We ran PBEsol on TlLiZn3O4 [Cm] (at the lattice parameters of TlLiCd3O4) and found that its lowest optical phonon frequency at Γ (imaginary shown as negative) is 23.43 1/cm and its n_avg (long-wavelength limit, mean over directions) is 2.302.
When Ca5VO6 [C2/m] is calculated with PBEsol (remark: not the ground state), the lowest optical phonon frequency at Γ (imaginary shown as negative) is 184.1 1/cm.
When Pt4Zn [I4/m] is calculated with MACE-MPA-0 (machine-learned potential), the VRH shear modulus G is 56.09 GPa, the Hill Young's modulus E_H is 154.6 GPa, the c11 is 275.3 GPa, the c12 is 183.2 GPa, the c13 is 182.7 GPa and the c33 is 254.4 GPa.
We ran r²SCAN on zinc-blende ZnS (strained +4.5% in shear between [110] and [001]) and found that its mean NN distance is 2.321 Å, its shortest S–neighbor distance in the first coordination shell is 2.321 Å and its longest S–neighbour distance in the first coordination sphere is 2.349 Å.
We ran r²SCAN on LaCoRh [Imma] (at the lattice parameters of LaIrRh) and found that its near-Fermi-level density of states (DOS, window half-width ≈ 0.2 eV) is 0.744 states/eV per atom, its DOS spin polarization near E_F is -19.10 % and its maximum local spin moment is 1.645 Bohr magnetons.
We ran HISS on Cs2TeI4 [I4/mmm] (remark: without LO-TO splitting) and found that its highest optical phonon frequency at Γ is 123 1/cm.
We ran PBEsol on RhIn2 [Fm-3m] and found that its bulk modulus B_0 is 108 GPa.
We ran HSE06 on Li2Ge [Cmcm] (remark: without LO-TO splitting) and found that its highest optical phonon frequency at Γ is 414 1/cm.
We ran r²SCAN on YCuSnSe2S [Cc] (+2.4% biaxial strain in the (100) plane) and found that its calculated direct gap E_g,dir is 1.558 eV.
We ran AM05 on SrHfSe3 [P-1] (on the lattice of BaHfSe3) and found that its calculated direct gap E_g,dir is 0.522 eV.
When GaAl6As5Sb2 [R3m] is calculated with PBEsol, the lowest optical phonon frequency at Γ (imaginary shown as negative) is 33.47 1/cm, the average κ_L at 300 K is 23.49 W/(m·K), the κ_lat ⊥ c at 300 K is 27.99 W/(m·K), the c-axis lattice thermal conductivity at 300 K is 14.50 W/(m·K) and the directionally averaged lattice thermal conductivity at 300 K without isotope scattering is 23.74 W/(m·K).
When KH2N [P2_1/m] is calculated with PBEsol, the mean atomic volume is 12.8 Å^3/atom. In experiments on it, the volume is 13.86 Å³/atom (diffraction).
We ran rev-vdW-DF2 on γ′-tetrairon nitride [Pm-3m] and found that its net magnetic moment μ is 1.95 μ_B/atom. As measured, it has a saturation moment per atom of 1.78 μB (cubic, low temperature).
When W3V2C5 [P-6m2] is calculated with SevenNet-0 (machine-learned potential), the formation energy from the elements is -0.22 eV atom⁻¹.
When CsYTe2 [P6_3/mmc] is calculated with PBEsol, the n_avg (long-wavelength limit, mean over directions) is 2.628.
We ran PBEsol on HSE06 bands with spin–orbit coupling on Sc2InN3 [I4/mmm] (+0.75% biaxial strain in the (001) plane) and found that its mean mobility of electrons over crystal directions at 300 K is 242.1 cm²/(V s), its mean mobility of electrons parallel to the strained plane at T = 300 K is 362.9 cm²/(V s), its electron drift mobility at 300 K, perpendicular to the strain plane is 0.687 cm²/(V s), its Tr(μ_h)/3 at T = 300 K is 132.8 cm²/(V s), its mean μ_p within the strained plane at T = 300 K is 194.9 cm²/(V s) and its hole mobility perpendicular to the strained plane at 300 K is 8.692 cm²/(V s).